Relaxed structures from a DFT study of interstitial Ru in HfS2 (P-3m1)

They can include metastable forms and reference structures, such as a clean host or a free molecule. Learned potentials proposed many of the starting structures, and made any amorphous part.

A periodic cell (Hf36RuS72, charge +2), relaxed in r2SCAN+rVV10:
109
Lattice="10.8913 -6.2881 -5.8801 0 12.5762 -5.8801 10.8913 6.2881 5.8801" pbc="T T T"
Ru 10.894 6.287 -8.824
S 7.256 4.187 -7.387
S 14.531 4.188 -7.386
S 10.893 4.257 -7.425
S 9.135 7.302 -7.425
S 12.653 7.303 -7.425
S 10.894 10.488 -7.386
S 9.076 1.025 -7.334
S 12.71 1.024 -7.334
S 5.427 7.346 -7.334
S 16.361 7.346 -7.336
S 7.244 10.493 -7.334
S 14.544 10.492 -7.333
S 10.894 -2.16 -7.232
S 3.578 10.512 -7.232
S 18.21 10.511 -7.232
Hf 10.893 0 -5.884
Hf 9.035 3.135 -5.943
Hf 12.752 3.134 -5.944
Hf 7.234 6.255 -5.944
Hf 14.554 6.255 -5.944
Hf 5.448 9.432 -5.883
Hf 16.34 9.431 -5.883
Hf 9.092 9.473 -5.944
Hf 12.695 9.473 -5.943
Hf 9.036 -3.135 -5.823
Hf 12.752 -3.136 -5.824
Hf 10.893 6.287 -5.819
Hf 1.805 9.39 -5.823
Hf 19.983 9.39 -5.823
Hf 3.662 12.608 -5.823
Hf 18.125 12.607 -5.823
S 7.266 2.123 -4.488
S 14.522 2.123 -4.49
S 10.893 2.16 -4.536
S 5.473 5.228 -4.489
S 9.061 5.23 -4.485
S 12.727 5.229 -4.486
S 16.315 5.228 -4.489
S 7.319 8.351 -4.536
S 10.894 8.403 -4.485
S 14.469 8.352 -4.536
S 9.101 11.512 -4.489
S 12.686 11.512 -4.49
S 9.077 -1.025 -4.432
S 12.71 -1.025 -4.434
S 3.653 8.371 -4.432
S 18.136 8.371 -4.431
S 5.47 11.518 -4.433
S 16.318 11.516 -4.432
S 10.894 -4.257 -4.342
S 1.762 11.56 -4.342
S 20.026 11.56 -4.342
S 9.062 1.059 -1.458
S 12.726 1.059 -1.456
S 5.45 7.315 -1.457
S 16.338 7.315 -1.457
S 7.282 10.49 -1.457
S 14.507 10.489 -1.457
S 1.835 1.057 -1.402
S 5.423 1.059 -1.398
S 16.365 1.059 -1.398
S 19.953 1.058 -1.401
S 3.63 4.164 -1.398
S 7.248 4.183 -1.425
S 10.893 4.192 -1.439
S 14.539 4.184 -1.424
S 18.157 4.165 -1.397
S 9.079 7.335 -1.44
S 12.709 7.335 -1.439
S 10.894 10.496 -1.423
S 9.101 13.639 -1.398
S 12.687 13.639 -1.397
S 10.894 16.747 -1.401
Hf 10.893 0.027 -0.056
Hf 5.472 9.419 -0.056
Hf 16.317 9.418 -0.055
Hf 7.268 0.009 -0.004
Hf 14.52 0.008 -0.003
Hf 5.472 3.156 0.049
Hf 9.082 3.152 -0.004
Hf 12.705 3.153 -0.003
Hf 16.316 3.157 0.049
Hf 3.643 6.287 -0.004
Hf 7.274 6.287 -0.004
Hf 10.894 6.288 -0.003
Hf 14.514 6.287 -0.003
Hf 18.145 6.288 -0.003
Hf 9.083 9.423 -0.003
Hf 12.705 9.423 -0.003
Hf 10.893 12.549 0.049
Hf 7.268 12.569 -0.003
Hf 14.52 12.567 -0.003
S 10.894 2.08 1.417
S 9.079 5.239 1.433
S 12.708 5.241 1.434
S 5.449 5.26 1.45
S 7.249 8.392 1.417
S 10.894 8.383 1.433
S 14.539 8.392 1.418
S 3.64 2.099 1.5
S 7.281 2.087 1.451
S 14.506 2.086 1.451
S 18.148 2.1 1.499
S 16.338 5.26 1.451
S 9.061 11.517 1.45
S 12.726 11.516 1.45
S 10.894 14.664 1.499
Hf 10.895 6.288 5.813

A periodic cell (Hf36RuS72, charge +4, atomic moments summing to 1.8 μB), relaxed in r2SCAN+rVV10:
109
Lattice="10.8913 -6.2881 -5.8801 0 12.5762 -5.8801 10.8913 6.2881 5.8801" pbc="T T T"
S 10.91 -2.096 -7.336
S 9.062 1.04 -7.313
S 12.727 1.047 -7.339
S 7.245 4.186 -7.315
S 10.926 4.21 -7.309
S 14.521 4.334 -7.267
S 12.833 7.268 -7.282
S 16.208 7.267 -7.282
S 5.452 7.351 -7.334
S 9.08 7.356 -7.344
S 14.519 10.443 -7.309
S 3.629 10.489 -7.317
S 7.271 10.475 -7.311
S 10.878 10.465 -7.342
S 18.163 10.465 -7.343
Hf 10.842 6.337 -5.954
Hf 16.4 9.449 -5.95
Hf 10.906 -0.016 -5.9
Hf 12.71 3.072 -5.935
Hf 9.078 3.151 -5.89
Hf 7.256 6.309 -5.896
Ru 14.519 6.269 -5.896
Hf 12.64 9.45 -5.947
Hf 1.823 9.453 -5.881
Hf 5.436 9.453 -5.881
Hf 3.629 12.58 -5.87
Hf 14.521 12.564 -5.885
Hf 7.337 -0.035 -5.839
Hf 14.521 -0.035 -5.845
Hf 5.453 3.23 -5.839
Hf 9.047 9.449 -5.848
Hf 19.996 9.451 -5.85
S 9.102 -1.065 -4.45
S 7.247 2.089 -4.472
S 10.91 2.106 -4.47
S 14.521 2.125 -4.456
S 9.098 5.259 -4.477
S 12.755 5.275 -4.459
S 16.285 5.277 -4.46
S 14.521 8.31 -4.462
S 10.912 8.369 -4.461
S 18.13 8.369 -4.465
S 12.702 11.497 -4.471
S 16.339 11.497 -4.472
S 10.89 -4.19 -4.448
S 12.698 -1.049 -4.444
S 5.444 5.27 -4.446
S 3.63 8.382 -4.448
S 7.258 8.379 -4.444
S 1.815 11.53 -4.436
S 5.442 11.53 -4.435
S 9.077 11.533 -4.442
S 19.965 11.533 -4.442
Hf 14.52 6.282 -2.974
S 9.068 1.033 -1.454
S 19.973 1.032 -1.456
S 7.242 4.191 -1.455
S 5.424 7.335 -1.458
S 9.07 13.645 -1.464
S 12.698 13.638 -1.453
S 1.818 1.044 -1.44
S 5.439 1.045 -1.439
S 12.704 1.06 -1.43
S 16.337 1.062 -1.429
S 3.629 4.207 -1.433
S 10.906 4.199 -1.425
S 18.138 4.198 -1.424
S 14.52 4.285 -1.386
S 9.085 7.328 -1.433
S 12.788 7.288 -1.388
S 16.253 7.289 -1.39
S 7.224 10.497 -1.432
S 10.904 10.475 -1.434
S 14.521 10.463 -1.426
S 10.882 16.765 -1.432
Hf 5.442 9.361 -0.054
Hf 7.308 12.624 -0.077
Hf 0.02 0 -0.001
Hf 7.237 -0.001 0
Hf 10.871 -0.011 -0.015
Hf 18.171 -0.011 -0.015
Hf 1.83 3.123 -0.001
Hf 5.429 3.124 0
Hf 9.033 3.118 -0.044
Hf 12.634 3.088 0.045
Hf 16.407 3.091 0.046
Hf 20.012 3.115 -0.045
Hf 7.243 6.27 -0.018
Hf 10.809 6.253 0.041
Hf 9.07 9.44 -0.011
Hf 12.697 9.519 0.041
Hf 10.893 12.598 -0.014
Hf 14.522 12.626 -0.042
Hf 14.521 6.289 0.382
S 3.629 2.097 1.446
S 7.262 2.1 1.431
S 10.861 2.079 1.435
S 14.521 2.11 1.413
S 18.181 2.08 1.433
S 5.451 5.239 1.438
S 9.048 5.224 1.433
S 7.24 8.393 1.411
S 10.902 8.378 1.408
S 9.051 11.546 1.403
S 12.706 11.559 1.433
S 10.892 14.668 1.437
S 12.643 5.205 1.512
S 16.398 5.205 1.515
S 14.521 8.457 1.514

A periodic cell (Hf36RuS72, atomic moments summing to 1.7 μB), relaxed in r2SCAN+rVV10:
109
Lattice="10.8913 -6.2881 -5.8801 0 12.5762 -5.8801 10.8913 6.2881 5.8801" pbc="T T T"
Ru 10.896 4.197 -9.609
S 10.895 -2.081 -7.314
S 9.085 1.076 -7.276
S 12.706 1.076 -7.279
S 7.287 4.191 -7.275
S 14.505 4.19 -7.276
S 5.458 7.334 -7.315
S 9.098 7.325 -7.277
S 12.693 7.326 -7.275
S 16.332 7.337 -7.312
S 3.621 10.467 -7.332
S 7.259 10.479 -7.329
S 10.895 10.478 -7.321
S 14.531 10.481 -7.329
S 18.172 10.468 -7.33
S 10.896 4.196 -7.2
Hf 10.896 -0.014 -5.853
Hf 7.25 6.304 -5.852
Hf 14.541 6.302 -5.852
Hf 5.424 9.441 -5.894
Hf 16.367 9.445 -5.893
Hf 9.063 9.453 -5.89
Hf 12.728 9.455 -5.89
Hf 9.038 3.124 -5.776
Hf 12.754 3.123 -5.777
Hf 10.895 6.34 -5.776
Hf 1.761 9.472 -5.844
Hf 20.031 9.472 -5.843
Hf 0.005 12.513 -5.845
S 5.448 11.54 -4.478
S 9.076 11.543 -4.459
S 12.715 11.544 -4.457
S 16.342 11.542 -4.474
S 10.896 -4.207 -4.447
S 9.07 -1.059 -4.449
S 12.722 -1.058 -4.448
S 7.226 2.079 -4.423
S 10.896 2.085 -4.401
S 14.565 2.079 -4.423
S 5.431 5.244 -4.449
S 16.359 5.241 -4.448
S 9.067 5.253 -4.4
S 12.723 5.251 -4.4
S 3.616 8.4 -4.445
S 7.257 8.408 -4.447
S 10.896 8.433 -4.423
S 14.534 8.407 -4.448
S 18.174 8.4 -4.446
S 1.932 11.598 -4.418
S 19.86 11.598 -4.418
S 1.797 1.05 -1.452
S 19.994 1.048 -1.451
S 5.456 1.057 -1.474
S 16.334 1.056 -1.474
S 10.895 10.475 -1.473
S 12.718 13.652 -1.451
S 10.895 16.773 -1.496
S 9.08 1.051 -1.446
S 12.712 1.051 -1.447
S 3.627 4.197 -1.45
S 7.263 4.198 -1.444
S 10.897 4.198 -1.438
S 14.529 4.196 -1.445
S 18.162 4.195 -1.449
S 5.445 7.343 -1.441
S 9.079 7.343 -1.447
S 12.711 7.344 -1.445
S 16.345 7.343 -1.44
S 7.264 10.491 -1.448
S 14.527 10.493 -1.448
S 9.072 13.65 -1.449
Hf 3.641 0.008 -0.084
Hf 18.149 0.008 -0.082
Hf 10.897 12.573 -0.083
Hf 7.259 0.002 -0.016
Hf 10.897 0.006 -0.017
Hf 14.532 0.002 -0.014
Hf 1.813 3.124 -0.013
Hf 5.443 3.145 -0.015
Hf 9.079 3.148 -0.009
Hf 12.714 3.146 -0.009
Hf 16.347 3.143 -0.013
Hf 19.978 3.122 -0.013
Hf 3.641 6.271 -0.01
Hf 7.267 6.295 -0.016
Hf 10.894 6.298 -0.009
Hf 14.524 6.292 -0.016
Hf 18.149 6.269 -0.009
Hf 5.475 9.441 -0.009
Hf 9.081 9.443 -0.013
Hf 12.71 9.445 -0.013
Hf 16.316 9.442 -0.01
Hf 7.282 12.599 -0.011
Hf 14.507 12.601 -0.012
S 3.64 2.095 1.404
S 7.259 2.098 1.414
S 10.896 2.098 1.419
S 14.532 2.097 1.417
S 18.151 2.095 1.407
S 5.457 5.238 1.422
S 9.079 5.246 1.42
S 12.71 5.245 1.419
S 16.334 5.236 1.423
S 7.276 8.388 1.425
S 10.896 8.397 1.417
S 14.515 8.387 1.423
S 9.088 11.529 1.405
S 12.704 11.53 1.407
S 10.896 14.548 1.462

A periodic cell (Hf36RuS72, charge -2), relaxed in r2SCAN+rVV10:
109
Lattice="10.8913 -6.2881 -5.8801 0 12.5762 -5.8801 10.8913 6.2881 5.8801" pbc="T T T"
Hf 10.957 6.328 -11.685
Ru 12.698 7.329 -9.672
S 10.904 -2.106 -7.306
S 9.08 1.043 -7.319
S 12.701 1.05 -7.314
S 7.259 4.194 -7.324
S 10.89 4.19 -7.318
S 14.517 4.196 -7.308
S 5.438 7.345 -7.321
S 9.07 7.342 -7.316
S 12.71 7.343 -7.291
S 16.331 7.338 -7.304
S 3.628 10.497 -7.305
S 7.258 10.479 -7.314
S 10.891 10.479 -7.306
S 14.513 10.479 -7.304
S 18.141 10.477 -7.309
Hf 9.128 -3.177 -5.881
Hf 10.899 -0.041 -5.883
Hf 9.07 3.131 -5.887
Hf 12.704 3.13 -5.874
Hf 7.242 6.293 -5.887
Hf 10.868 6.277 -5.882
Hf 14.534 6.277 -5.854
Hf 9.061 9.444 -5.874
Hf 16.341 9.441 -5.869
Hf 1.811 9.496 -5.88
Hf 5.413 9.461 -5.882
Hf 12.7 -3.233 -5.802
Hf 12.7 9.45 -5.848
Hf 3.548 12.617 -5.804
S 7.254 2.092 -4.465
S 10.883 2.096 -4.455
S 5.436 5.241 -4.464
S 9.06 5.235 -4.454
S 7.257 8.38 -4.455
S 10.775 -4.13 -4.38
S 9.066 -1.023 -4.446
S 12.698 -1.048 -4.421
S 14.517 2.096 -4.45
S 12.697 5.24 -4.447
S 16.344 5.233 -4.441
S 3.646 8.366 -4.445
S 10.883 8.378 -4.444
S 14.515 8.383 -4.433
S 18.146 8.381 -4.45
S 1.809 11.4 -4.38
S 5.437 11.524 -4.422
S 9.071 11.531 -4.45
S 12.701 11.545 -4.442
S 16.332 11.532 -4.448
S 19.96 11.527 -4.424
S 1.808 1.048 -1.501
S 5.424 1.041 -1.422
S 9.059 1.041 -1.435
S 12.702 1.043 -1.435
S 16.339 1.043 -1.437
S 19.975 1.037 -1.426
S 3.61 4.182 -1.422
S 7.251 4.186 -1.445
S 10.883 4.192 -1.439
S 14.514 4.192 -1.441
S 18.154 4.183 -1.445
S 5.429 7.332 -1.433
S 9.066 7.333 -1.436
S 12.7 7.334 -1.436
S 16.333 7.336 -1.439
S 7.253 10.48 -1.435
S 10.885 10.48 -1.437
S 14.516 10.482 -1.439
S 9.07 13.631 -1.436
S 12.699 13.633 -1.445
S 10.883 16.784 -1.424
Hf 7.21 0.006 0.002
Hf 10.872 0.009 -0.003
Hf 14.53 0.008 -0.001
Hf 18.186 0.009 -0.001
Hf 5.387 3.113 0.003
Hf 9.036 3.143 -0.012
Hf 12.7 3.146 -0.01
Hf 16.361 3.144 -0.014
Hf 3.608 6.246 0.003
Hf 7.235 6.254 -0.011
Hf 10.878 6.284 -0.009
Hf 14.524 6.283 -0.01
Hf 18.166 6.256 -0.016
Hf 5.442 9.417 -0.001
Hf 9.071 9.43 -0.007
Hf 12.702 9.439 -0.01
Hf 16.334 9.434 -0.013
Hf 7.268 12.581 0
Hf 10.902 12.604 -0.012
Hf 14.499 12.607 -0.015
Hf 9.099 15.748 0.001
S 7.281 2.085 1.438
S 10.883 2.1 1.421
S 14.516 2.101 1.421
S 18.122 2.091 1.433
S 9.068 5.239 1.426
S 12.701 5.242 1.422
S 16.334 5.24 1.424
S 5.441 5.267 1.439
S 7.258 8.377 1.421
S 10.887 8.383 1.423
S 14.52 8.384 1.419
S 9.077 11.526 1.422
S 12.702 11.528 1.424
S 10.869 14.654 1.435
S 3.734 2.158 1.501

A periodic cell (Hf36RuS72, charge -1, atomic moments summing to 0.9 μB), relaxed in r2SCAN+rVV10:
109
Lattice="10.8913 -6.2881 -5.8801 0 12.5762 -5.8801 10.8913 6.2881 5.8801" pbc="T T T"
Hf 10.956 6.325 -11.718
Ru 12.676 7.307 -9.64
S 10.904 -2.1 -7.309
S 9.078 1.048 -7.32
S 12.698 1.055 -7.306
S 7.263 4.197 -7.317
S 10.89 4.209 -7.292
S 14.51 4.205 -7.291
S 5.441 7.344 -7.321
S 9.084 7.334 -7.29
S 16.318 7.333 -7.29
S 3.627 10.497 -7.314
S 7.26 10.477 -7.306
S 10.891 10.474 -7.288
S 14.506 10.475 -7.285
S 18.138 10.477 -7.309
S 12.698 7.338 -7.241
Hf 10.89 -0.03 -5.88
Hf 14.499 -0.037 -5.879
Hf 9.068 3.129 -5.882
Hf 12.697 3.131 -5.859
Hf 7.238 6.295 -5.882
Hf 9.055 9.438 -5.858
Hf 16.345 9.439 -5.858
Hf 5.413 9.453 -5.882
Hf 12.692 -3.221 -5.801
Hf 10.858 6.271 -5.811
Hf 14.546 6.267 -5.819
Hf 12.696 9.475 -5.812
Hf 3.55 12.607 -5.812
S 9.061 -1.031 -4.453
S 7.251 2.091 -4.458
S 5.432 5.239 -4.458
S 3.632 8.368 -4.458
S 10.775 -4.116 -4.392
S 12.694 -1.053 -4.423
S 10.879 2.091 -4.443
S 14.518 2.087 -4.446
S 9.043 5.226 -4.428
S 12.701 5.234 -4.414
S 16.353 5.224 -4.429
S 7.244 8.383 -4.445
S 10.881 8.388 -4.414
S 14.516 8.386 -4.422
S 18.157 8.382 -4.445
S 1.815 11.381 -4.395
S 5.428 11.529 -4.427
S 9.06 11.539 -4.447
S 16.334 11.539 -4.448
S 19.975 11.536 -4.435
S 12.696 11.562 -4.429
S 1.814 1.053 -1.493
S 18.147 4.189 -1.452
S 12.698 13.621 -1.455
S 5.414 1.035 -1.43
S 9.055 1.042 -1.437
S 12.696 1.044 -1.434
S 16.337 1.043 -1.437
S 19.975 1.038 -1.437
S 3.598 4.18 -1.426
S 7.245 4.186 -1.446
S 10.877 4.189 -1.438
S 14.512 4.191 -1.439
S 5.424 7.331 -1.435
S 9.062 7.332 -1.438
S 12.695 7.333 -1.434
S 16.33 7.335 -1.438
S 7.247 10.482 -1.435
S 10.879 10.478 -1.438
S 14.515 10.477 -1.438
S 9.065 13.631 -1.438
S 10.878 16.783 -1.441
Hf 7.21 0.007 0
Hf 10.864 0.016 -0.002
Hf 14.528 0.019 -0.002
Hf 18.183 0.007 -0.004
Hf 5.405 3.123 -0.028
Hf 9.046 3.139 -0.007
Hf 12.696 3.146 -0.009
Hf 16.346 3.147 -0.01
Hf 19.989 3.125 -0.032
Hf 7.236 6.271 -0.007
Hf 10.875 6.284 -0.005
Hf 14.519 6.288 -0.007
Hf 18.16 6.268 -0.011
Hf 5.44 9.414 -0.001
Hf 9.065 9.428 -0.009
Hf 12.698 9.435 -0.007
Hf 16.333 9.432 -0.011
Hf 7.27 12.581 -0.001
Hf 10.895 12.592 -0.011
Hf 14.504 12.596 -0.013
Hf 9.093 15.746 -0.003
Hf 12.696 15.752 -0.038
S 7.258 2.096 1.43
S 10.879 2.104 1.428
S 14.516 2.107 1.427
S 18.136 2.097 1.422
S 5.44 5.248 1.43
S 9.06 5.235 1.425
S 12.697 5.239 1.424
S 16.332 5.239 1.424
S 7.254 8.377 1.428
S 10.88 8.382 1.424
S 14.516 8.385 1.423
S 9.075 11.525 1.424
S 12.699 11.53 1.423
S 10.877 14.662 1.422
S 3.712 2.151 1.495

A periodic cell (Hf36RuS72, charge +1, atomic moments summing to 0.7 μB), relaxed in r2SCAN+rVV10:
109
Lattice="10.8913 -6.2881 -5.8801 0 12.5762 -5.8801 10.8913 6.2881 5.8801" pbc="T T T"
Ru 10.892 6.289 -8.821
S 7.259 4.185 -7.373
S 10.893 4.228 -7.393
S 14.525 4.184 -7.374
S 9.126 7.311 -7.42
S 12.655 7.309 -7.426
S 10.891 10.489 -7.379
S 10.892 -2.129 -7.266
S 9.076 1.028 -7.332
S 12.708 1.028 -7.332
S 5.425 7.348 -7.333
S 16.359 7.347 -7.333
S 7.243 10.494 -7.33
S 14.542 10.495 -7.33
S 3.583 10.511 -7.237
S 18.205 10.513 -7.231
Hf 10.892 0.001 -5.881
Hf 9.065 3.137 -5.937
Hf 12.719 3.137 -5.934
Hf 7.242 6.26 -5.948
Hf 14.543 6.256 -5.949
Hf 5.446 9.433 -5.881
Hf 16.338 9.432 -5.881
Hf 9.091 9.46 -5.937
Hf 12.691 9.464 -5.94
Hf 9.066 -3.136 -5.828
Hf 12.719 -3.135 -5.825
Hf 10.89 6.278 -5.833
Hf 1.802 9.406 -5.825
Hf 19.985 9.402 -5.822
Hf 3.651 12.605 -5.813
Hf 18.133 12.609 -5.813
S 7.269 2.115 -4.477
S 10.892 2.131 -4.497
S 14.516 2.114 -4.477
S 5.474 5.233 -4.484
S 9.061 5.235 -4.481
S 12.723 5.235 -4.481
S 16.309 5.232 -4.485
S 7.309 8.355 -4.525
S 10.893 8.398 -4.484
S 14.471 8.353 -4.53
S 9.095 11.513 -4.483
S 12.687 11.512 -4.484
S 10.891 -4.226 -4.369
S 9.076 -1.027 -4.43
S 12.707 -1.026 -4.43
S 3.65 8.372 -4.432
S 18.134 8.371 -4.431
S 5.468 11.518 -4.429
S 16.316 11.518 -4.429
S 1.767 11.554 -4.341
S 20.021 11.556 -4.336
S 9.062 1.06 -1.45
S 5.449 7.319 -1.451
S 16.335 7.32 -1.451
S 1.832 1.055 -1.4
S 5.418 1.056 -1.398
S 12.722 1.061 -1.45
S 16.367 1.057 -1.396
S 19.953 1.054 -1.401
S 3.623 4.174 -1.404
S 7.248 4.186 -1.425
S 10.892 4.196 -1.438
S 14.536 4.187 -1.425
S 18.16 4.175 -1.405
S 9.078 7.335 -1.438
S 12.706 7.335 -1.438
S 7.277 10.485 -1.448
S 10.892 10.494 -1.422
S 14.508 10.484 -1.448
S 9.097 13.642 -1.397
S 12.689 13.641 -1.399
S 10.891 16.756 -1.398
Hf 7.265 0.01 0
Hf 10.89 0.022 -0.044
Hf 14.519 0.011 0
Hf 5.451 3.157 0.036
Hf 9.077 3.155 -0.001
Hf 12.706 3.155 -0.001
Hf 16.333 3.16 0.038
Hf 3.634 6.289 -0.001
Hf 7.267 6.288 -0.001
Hf 10.892 6.289 -0.001
Hf 14.518 6.289 -0.001
Hf 18.15 6.289 -0.001
Hf 5.452 9.418 -0.039
Hf 9.079 9.422 -0.001
Hf 12.707 9.423 -0.001
Hf 16.333 9.42 -0.038
Hf 7.266 12.567 -0.001
Hf 10.894 12.556 0.042
Hf 14.519 12.568 -0.001
S 7.277 2.093 1.447
S 10.892 2.084 1.42
S 14.507 2.093 1.446
S 9.078 5.242 1.436
S 12.706 5.243 1.436
S 5.449 5.258 1.449
S 16.335 5.258 1.45
S 7.249 8.39 1.423
S 10.893 8.382 1.437
S 14.535 8.39 1.424
S 9.062 11.517 1.448
S 12.723 11.517 1.449
S 3.633 2.105 1.491
S 18.151 2.106 1.493
S 10.893 14.664 1.497
Hf 10.894 6.3 5.832

A periodic cell (Hf36RuS72, charge +3, atomic moments summing to 0.9 μB), relaxed in r2SCAN+rVV10:
109
Lattice="10.8913 -6.2881 -5.8801 0 12.5762 -5.8801 10.8913 6.2881 5.8801" pbc="T T T"
S 10.893 -2.117 -7.304
S 9.076 1.044 -7.314
S 12.72 1.044 -7.315
S 7.266 4.188 -7.304
S 10.899 4.185 -7.313
S 14.53 4.187 -7.305
S 5.447 7.329 -7.315
S 9.079 7.335 -7.315
S 12.715 7.334 -7.317
S 16.349 7.33 -7.319
S 3.613 10.481 -7.299
S 7.269 10.484 -7.317
S 10.897 10.48 -7.307
S 14.529 10.484 -7.319
S 18.185 10.489 -7.289
Hf 7.285 -0.002 -5.864
Hf 10.901 0.028 -5.908
Hf 14.512 -0.002 -5.863
Hf 9.095 3.154 -5.873
Hf 12.703 3.153 -5.872
Hf 3.646 6.3 -5.867
Hf 7.283 6.29 -5.874
Hf 10.898 6.285 -5.889
Hf 14.516 6.291 -5.876
Hf 18.151 6.304 -5.869
Hf 5.479 9.419 -5.908
Hf 9.088 9.416 -5.874
Hf 12.71 9.417 -5.877
Hf 16.322 9.417 -5.909
Hf 7.256 12.558 -5.866
Hf 14.542 12.558 -5.869
Hf 9.114 -3.103 -5.807
Hf 12.68 -3.105 -5.821
Hf 5.495 3.166 -5.83
Hf 16.302 3.166 -5.83
Hf 1.875 9.436 -5.792
Hf 19.926 9.443 -5.781
Hf 3.65 12.524 -5.816
Hf 10.898 12.525 -5.832
Hf 18.15 12.525 -5.79
S 10.899 -4.332 -4.49
S 1.71 11.593 -4.484
S 20.076 11.585 -4.472
S 9.104 -1.051 -4.422
S 12.693 -1.051 -4.426
S 7.282 2.088 -4.423
S 10.898 2.081 -4.441
S 14.515 2.09 -4.422
S 9.086 5.24 -4.441
S 12.711 5.241 -4.443
S 5.454 5.254 -4.424
S 16.341 5.253 -4.426
S 3.651 8.397 -4.417
S 7.257 8.388 -4.443
S 10.899 8.378 -4.444
S 14.538 8.388 -4.446
S 18.141 8.392 -4.417
S 5.445 11.508 -4.426
S 9.072 11.516 -4.425
S 12.725 11.516 -4.427
S 16.345 11.504 -4.421
S 10.897 4.119 -1.503
S 9.021 7.368 -1.503
S 12.775 7.368 -1.503
S 1.799 1.029 -1.445
S 5.437 1.033 -1.407
S 9.087 1.016 -1.427
S 12.708 1.014 -1.429
S 16.366 1.028 -1.403
S 20.005 1.014 -1.439
S 3.618 4.183 -1.408
S 7.285 4.2 -1.4
S 14.511 4.2 -1.404
S 18.187 4.176 -1.407
S 5.429 7.351 -1.425
S 16.37 7.352 -1.428
S 7.237 10.489 -1.43
S 10.899 10.457 -1.406
S 14.558 10.491 -1.43
S 9.079 13.654 -1.402
S 12.716 13.656 -1.405
S 10.89 16.816 -1.433
Hf 10.898 6.285 -0.363
Hf 5.434 3.13 0.003
Hf 9.072 3.054 -0.031
Hf 12.724 3.052 -0.036
Hf 16.36 3.126 -0.001
Hf 7.188 6.318 -0.03
Hf 14.611 6.318 -0.034
Hf 9.012 9.484 -0.037
Hf 12.784 9.484 -0.036
Hf 10.895 12.596 -0.004
S 3.6 2.075 1.428
S 7.276 2.099 1.438
S 10.9 2.108 1.434
S 14.519 2.099 1.435
S 18.188 2.085 1.436
S 5.462 5.242 1.439
S 16.335 5.241 1.435
S 9.166 5.285 1.394
S 12.635 5.283 1.392
S 10.898 8.292 1.391
S 7.282 8.376 1.434
S 14.516 8.375 1.432
S 9.084 11.514 1.433
S 12.712 11.515 1.433
S 10.903 14.694 1.441
Hf 10.908 6.294 3.008
Ru 10.898 6.285 5.828

A periodic cell (Hf18RuS36, charge +2), relaxed in r2SCAN+rVV10 with forces of up to 0.12 eV/Å left:
55
Lattice="10.8913 0 0 5.4457 9.4321 0 0 0 11.7602" pbc="T T T"
Hf 7.279 0.005 0.031
Hf 1.778 3.072 0.035
Hf 9.045 3.078 0.031
Hf 3.647 6.293 0.024
Hf 7.189 6.291 0.025
Hf 8.994 9.431 0.039
Hf 5.41 3.122 0.068
Hf 16.303 9.41 0.162
S 9.117 5.261 1.447
S 12.596 5.265 1.445
S 10.859 8.268 1.449
S 3.584 2.067 1.488
S 7.239 2.068 1.485
S 10.857 2.103 1.519
S 5.413 5.234 1.483
S 7.253 8.342 1.521
S 14.465 8.344 1.52
Hf 10.858 6.262 3.163
S 10.868 4.126 4.435
S 1.816 1.04 4.517
S 5.414 1.028 4.488
S 9.009 1.033 4.511
S 3.582 4.199 4.486
S 7.259 4.204 4.479
S 5.409 7.288 4.52
S 9.056 7.325 4.485
S 12.656 7.304 4.497
Ru 10.847 6.214 5.836
Hf 5.428 3.146 5.851
Hf 16.299 9.419 5.857
Hf 3.624 0.037 6.006
Hf 7.202 0.026 6.001
Hf 9.038 3.175 5.977
Hf 12.704 3.161 5.988
Hf 14.492 6.242 6.005
Hf 7.249 6.253 5.99
S 10.861 2.097 7.338
S 9.125 5.262 7.334
S 12.585 5.262 7.322
S 10.851 8.231 7.272
S 7.237 8.372 7.348
S 3.64 2.115 7.382
S 7.203 2.108 7.373
S 5.422 5.197 7.38
S 14.482 8.374 7.352
S 10.857 4.101 10.311
S 8.982 7.349 10.308
S 12.734 7.352 10.306
S 1.75 1.006 10.393
S 5.414 0.999 10.413
S 9.081 1.004 10.392
S 3.575 4.184 10.405
S 7.249 4.181 10.405
S 5.413 7.359 10.387
Hf 10.866 6.272 11.469
